Simulation summary

CoIr2In3 (P-3m1) / HSE06 hybrid DFT / density of states within about 0.2 eV of the Fermi level 0.297 states/eV per atom / spin polarisation near the Fermi level 29.29 % / largest spin moment on one atom 1.794 μB
Mo2SbTe3 (P-3m1, no. 164) / rev-vdW-DF2 / volume 23.9 Å³/atom
Sc2TiCu (P4/mmm, no. 123), -1% uniaxial deformation along [001] / PET-MAD-S 1.6 (machine-learned potential) / energy relative to the unstrained cell 0.364 meV/atom / uniaxial stress, positive in tension -0.595 GPa
Ti2CoRuGe2 (Pmc21) / HSE06 hybrid DFT / density of states within about 0.4 eV of the Fermi level 0.401 states/eV per atom
Cs2Al2Se3S (Pm, no. 6) / MACE-MPA-0 (machine-learned potential) / energy of formation -1.22 eV/atom
Ni3Ge4 (C2/m, no. 12) / MACE-MPA-0 (machine-learned potential) / bulk modulus 122 GPa
Cu2C2N2TeSe (P3m1, no. 156) / DFT (PBEsol) / volume 21.2 Å³/atom
C4Te6 (P2_1/c, no. 14) / r²SCAN0 / calculated band gap 1.63 eV
WCo5 (Cmmm, no. 65) / DFT (PBEsol) / volume 10.9 Å³/atom
W2MoGe2Si4 (Fmm2) / PET-OMat-S (machine-learned potential) (remark: without LO-TO splitting) / top optical phonon 398 cm-1
KNaTl2Cl8 (I-4, no. 82), -3% axial strain along [100] at fixed cross-section / TASK / calculated smallest direct gap 3.096 eV
FePdNi6 (P-6m2, no. 187) / PET-OMat-S (machine-learned potential) (remark: without LO-TO splitting) / top optical phonon 287 cm-1
C5H4N2O3S2 (P-1, no. 2) / r²SCAN+D3(BJ) / lattice constant a 5.737 Å / lattice constant b 7.319 Å / lattice constant c 9.012 Å / density 1.965 g/cm³ / mean distance to the nearest neighbour 1.232 Å / shortest distance from S to its first shell of neighbours 1.734 Å; vs expt.: a = 5.833, b = 7.459, c = 9.197 Å (293 K, X-ray diffraction, on the paper's own axes)
TiV2CrN4 (R3m, no. 160) / DFT (PBEsol) / density 6.190 g/cm³ / mean distance to the nearest neighbour 2.040 Å / lattice constant a 2.926 Å / lattice constant c 27.97 Å / mean distance from the V site to its 6 nearest neighbours 2.050 Å
Ni2CoCuIn8 (P422) / vdW-DF2 / calculated band gap 0.00 eV
GeP (Cmc21) / r²SCAN+D3(BJ) / volume 21.7 Å³/atom; vs expt.: GeP (C2/m): volume = 20.75 Å³/atom (90 K, diffraction)
C26H20N2O4S4 (C2/c, no. 15) / r²SCAN+D3(BJ) / calculated band gap 1.16 eV
InFeGaF6 (C2, no. 5), ↑↑ spin arrangement / HSE06 hybrid DFT / net moment 0.44 μB/atom
MgAg2SnSe4 (I-42m, no. 121) / PET-OMat-S (machine-learned potential) / shear modulus (Hill average) 13.58 GPa / Young's modulus (Hill average) 36.91 GPa / elastic constant C11 52.65 GPa / elastic constant C12 39.68 GPa / elastic constant C13 37.78 GPa / elastic constant C33 57.64 GPa
K2SrZn2Se3S (P1, no. 1), P1 ordering, 41% unlike pairs / SevenNet-0 (machine-learned potential) / volume 28.6 Å³/atom
ReMo2PtTe8 (P2/m, no. 10) / optB88-vdW / energy of formation 0.07 eV/atom
LuMn2Sn2 (I4/mmm, no. 139) / SCAN+rVV10 (remark: not the ground state) / density of states within about 0.2 eV of the Fermi level 0.648 states/eV per atom / spin polarisation near the Fermi level -67.80 % / largest spin moment on one atom 3.904 μB
AuAgGa2 (Cmcm, no. 63), lattice fixed to that of AuZnGa2 / r2SCAN meta-GGA / mean distance to the nearest neighbour 2.577 Å / mean distance from the Ag site to its 13 nearest neighbours 3.016 Å
Y2GeC (P6_3/mmc, no. 194) / DFT (PBEsol) / elastic constant C33 182.0 GPa / elastic constant C44 58.09 GPa / Poisson's ratio (Hill average) 0.232 / longitudinal speed of sound in a polycrystal 5.577 km/s / transverse speed of sound in a polycrystal 3.295 km/s / elastic Debye temperature 398.5 K
Mg2Mn2S3Te (R3m, no. 160) / PET-OMat-S (machine-learned potential) / lowest optical phonon at the zone centre (negative if imaginary) 35.75 cm⁻¹
DyPo (R-3m, no. 166) / r2SCAN meta-GGA / density of states within about 0.4 eV of the Fermi level 2.226 states/eV per atom / largest spin moment on one atom 4.226 μB
Ba2Ag4InSi3 (P-4m2) / DFT-LDA / volume 21.5 Å³/atom
TaMnIrNi (Pmmm), on the lattice of VMnIrNi / WC / density of states within about 0.2 eV of the Fermi level 0.685 states/eV per atom / mean Fermi velocity 3.743 10⁵ m/s / spin polarisation near the Fermi level 3.89 % / largest spin moment on one atom 1.283 μB / magnetocrystalline anisotropy (positive for an easy axis) -0.166 meV/atom / magnetocrystalline anisotropy per volume (positive for an easy axis) -2.184 MJ/m³
C5H8F4N2O (C2/c, no. 15) / PET-OMat-S+D3(BJ) (machine-learned potential) / lowest optical phonon at the zone centre (negative if imaginary) 42.85 cm⁻¹
C10H10Ru (Pnma, no. 62), shear strain of +3% between the [100] and [001] directions / r²SCAN50 / calculated smallest direct gap 8.436 eV
Sc4As2Se3 (C2/m, no. 12), +3% uniaxial deformation along [010] / SG4 / volume 22.3 Å³/atom
SmScSi (I4/mmm, no. 139), (100) in-plane biaxial strain of +1.2% / SevenNet-l3i5 (machine-learned potential) / volume 24.0 Å³/atom; vs expt.: unstrained SmScSi (I4/mmm): volume = 23.48 Å³/atom (diffraction)